Within HSE03, InAlP2 [R3m] (-1.2% uniaxial strain along [11-20]) is found to have a theoretical minimum direct energy gap of 2.035 eV. Experimentally, Al0.5In0.5P (alloy, F-43m) has a smallest direct gap of 2.61 eV (film, 6e+17 carriers per cm³, p-type cladding layer in laser structure, photoreflectance).
Within PBE+rVV10L, CaO6Sn2Sr [P4/mmm, #123] is found to have a theoretical minimum direct energy gap of 1.698 eV.
Mg2S6TiZr [R3, #146] (-3% uniaxial strain along [11-20]) was studied in DFT (PBE), where its lowest zone-centre optic mode frequency (negative when imaginary) equals 89.01 cm^-1.
Within PBE+rVV10L, AgCuAl [I4mm] (at 16 GPa) is found to have a DOS within ~0.2 eV of E_F of 0.210 states/eV per atom and an average Fermi velocity of 11.11 10⁵ m/s.
Within PBE+D3(BJ), HfS4V [P-6m2, #187] (spins alternating (10-10) planes) is found to have a volume per atom of 19 Å^3/atom.
Within GFN1-xTB (tight binding), S2Ti [P-3m1, #164] (+3% biaxial strain in the (0001) plane) (remark: doubtful: it relaxed to a cell whose proportions differ from the given one's by over 8%) is found to have a volume per atom of 18 Å^3/atom. Measurements on unstrained S2Ti (P-3m1) find a volume of 18.96 Å³/atom (diffraction).
Within GFN1-xTB (tight binding), fcc Pd is found to have an elastic constant C11 of 149.1 GPa, an elastic constant C12 of 150.5 GPa and an elastic constant C44 of 17.47 GPa. When it is measured, the C11 is 227 GPa (fcc, 300 K), the C12 is 171 GPa (fcc, single crystal) and the C44 is 70.77 GPa (single crystal, 220 K).
Within DFT (PBE), BaO6SrTi2 [I4mm, #107] (+2.4% biaxial strain in the (001) plane) is found to have an elastic strain energy of 12.49 meV per atom and a mean biaxial stress (tension positive) of 6.261 GPa.
LaScO3 [I4/mcm] was studied in HSE06 hybrid DFT, where its theoretical minimum direct energy gap equals 4.709 eV. In the lab, LaScO3 (Pnma) shows a band gap of 6.0 eV (onset of optical conductivity).
Within DFT-LDA, rock-salt BaTe [Fm-3m] is found to have a ν_H of 0.270, an isotropic aggregate V_P of 3.351 km s⁻¹, an aggregate shear-wave velocity V_S of 1.880 km s⁻¹ and a Debye temperature (elastic) of 180.6 K.
GaO6Sc3 [R3, #146] was studied in PBE+D2, where its theoretical band gap equals 4.3 eV.
BaBrNNa2 [P4/mmm, #123] (on the lattice of Na2BaNI) was studied in PET-OMat-S (machine-learned potential), where its bulk modulus equals 20 GPa.
Mo2NbS8W [Cm, #8] (-1.2% uniaxial strain along [010]) was studied in PBE+D3(BJ), where its distance from W to its farthest first-shell neighbor equals 2.403 Å and its average lateral strain equals 0.239 %.
Within DFT (PBE), In2NP [P3m1] is found to have a volume per atom of 21 Å^3/atom.
Within DFT (PBE), Cr2Si [P-3m1] (-2.4% biaxial strain in the (11-20) plane) (remark: doubtful) is found to have a volume per atom of 12 Å^3/atom.
Within PET-OMat-S+D3(BJ) (machine-learned potential), Al2CaO6Zr [P4/mmm, #123] is found to have a volume per atom of 10 Å^3/atom.
Within MS2, GaHF2 [P4/mmm] is found to have a theoretical minimum direct energy gap of 2.104 eV.
CuGe3SSe3 [R3m] was studied in r2SCAN meta-GGA (remark: doubtful: it includes the strain energy of another functional's geometry), where its formation enthalpy equals -0.1 eV/atom.
spinel CdCr2S4 [Fd-3m] (-1% biaxial strain in the (001) plane) was studied in DFT (PBEsol), where its total magnetic moment per atom equals 0.9 Bohr magnetons per atom. Experimentally, CdCr2S4 (spinel, Fd-3m) has a saturation moment per atom of 0.793 μB (single crystal, 4.2 K, vapor transport grown).
Ba2SnTiO6 [P4/mmm] (at 6 GPa) was studied in r2SCAN meta-GGA, where its (V − V_0)/V_0 equals -3.238 %.
Within MACE-MPA-0 (machine-learned potential), AgAuInPd [F-43m, #216] is found to have a formation enthalpy of -0.2 eV/atom.
AsGa3P2 [Cm, #8] (Imm2 order) was studied in MACE-MPA-0 (machine-learned potential), where its volume per atom equals 22 Å^3/atom.
Within PET-OMat-S (machine-learned potential), In3Sn [I4/mmm, #139] is found to have a Voigt–Reuss–Hill shear modulus of 4.93 GPa, a Young's modulus (Voigt–Reuss–Hill average) of 14.19 GPa, an elastic constant C11 of 40.12 GPa, an elastic constant C12 of 37.65 GPa, an elastic constant C13 of 36.25 GPa and an elastic constant C33 of 42.05 GPa.
Within DFT (PBEsol), B2 MgAg [Pm-3m] is found to have a volume per atom of 18 Å^3/atom. In the lab, MgAg (Pm-3m) shows a volume of 16.85 Å³/atom (diffraction).